DFT results

DFT-r2SCAN run on GaTc2Ti (space group P4/mmm, no. 123) finished: calculated energy band gap = 0.00 eV
DFT-HSE06 run on cubic CaRbF3 finished: calculated energy band gap = 8.77 eV; vs measured: band gap = 10.9 eV
DD-r2SCANH with spin-orbit coupling run on ZnRbP3O9 (space group R3, no. 146) finished: calculated energy band gap = 9.94 eV
DFT-HSE06 run on CuLu2TlS4 (space group P2/m, no. 10) finished: calculated energy band gap = 1.91 eV
DFT-HSE06 run on LiPbF3 (space group P63mc) finished: calculated energy band gap = 6.27 eV
DFT-HSE06 run on BiF5 (space group C2/c, no. 15) finished: calculated energy band gap = 3.77 eV
DFT-HSE06 run on NbTeI3 (space group P2/c, no. 13) finished: calculated energy band gap = 1.25 eV
DFT-HSE06 run on AuK3Se2 (space group R-3c, no. 167) finished: calculated energy band gap = 3.06 eV
DFT-HSE06 run on La3AsO6 (space group P1, no. 1) finished: calculated energy band gap = 3.93 eV
DD-r2SCANH with spin-orbit coupling run on Si3O4Br2Cl2 (space group I4_1, no. 80) finished: calculated energy band gap = 9.47 eV
DFT-r2SCAN run on Sn3Ru4Gd (space group Im-3m, no. 229) finished: calculated energy band gap = 0.00 eV
DFT-HSE06 run on MoWLa2N6 (space group R3, no. 146) finished: calculated energy band gap = 1.98 eV
DFT-PBE run on ZnAl2Se4 (space group I-4) finished: calculated energy band gap = 2.15 eV; vs measured: band gap = 3.52 eV (at 13 K, by optical spectroscopy, on a single crystal)
DD-r2SCANH with spin-orbit coupling run on PbFCl-type BaBrF finished: calculated energy band gap = 7.40 eV; vs measured: optical gap = 7.6 eV (excitation spectrum threshold)
DFT-HSE06 run on GaSm3O6 (space group Cmc2_1, no. 36) (remark: 4f levels left out) finished: calculated energy band gap = 5.34 eV
DD-r2SCANH with spin-orbit coupling run on Ac4YLu3O12 (space group P-1, no. 2) finished: calculated energy band gap = 6.84 eV